First-principles data

Crystal & Space group & System & measured & Functional & Average volume per atom [Å³ per atom] \\
\hline
ordered K$_{0.8}$Li$_{0.2}$F & R-3m, No. 166 & - & - & GGA-PBEsol & 16.4 \\
AuSn8Sb & C222 & at 8 GPa & - & MACE-MPA-0 (machine-learned potential) & 24.9 \\
Hg$_6$ZnS$_7$ & I-4m2, No. 119 & at 1 GPa & - & Stillinger-Weber (force field) & 24.0 \\
Al2SeS & P-6m2 & - & - & PET-OMAD-S+D3(BJ) (machine-learned potential) & 21.9 \\
SnSSe & P3m1 & - & - & PBE+D3(BJ) & 24.2 \\
hessite (Ag$_2$Te) & - & - & volume = 22.61 Å³/atom (diffraction) & GGA-PBEsol & 22.1 \\
Sn$_3$GeSi$_2$N$_8$ & Pm, No. 6 & - & - & MACE-MPA-0 (machine-learned potential) & 14.0 \\
B2 W$_{0.5}$Mo$_{0.5}$ & Pm-3m, No. 221 & started as CsCl type & - & r²SCAN & 15.7 \\
W$_3$MoS$_6$Se$_2$ & Imm2, No. 44 & +2% biaxial strain in the (010) plane & - & PBE+D3(BJ) & 18.6 \\
AlSbO$_4$ & P3$_2$21, No. 154 & - & - & PBE+D3(BJ) & 14.8 \\
rocksalt SnTe & - & - & volume = 31.11 Å³/atom (diffraction) & GGA-PBEsol & 31.1 \\
NbVO$_5$ & Cm, No. 8 & - & - & r²SCAN & 13.1 \\
ordered AlP$_{0.5}$As$_{0.5}$ & P3m1, No. 156 & - & - & r²SCAN & 21.7 \\
FeGa2Te4 & P-42m & +2% biaxial strain in the (001) plane & - & GGA-PBE & 31.7 \\
NiSi2 & Fm-3m & - & volume = 13.17 Å³/atom (diffraction) & LDA & 12.8 \\
MoAl & Cmmm, No. 65 & +3% uniaxial strain along [100] & - & PET-OMat-S (machine-learned potential) & 15.4 \\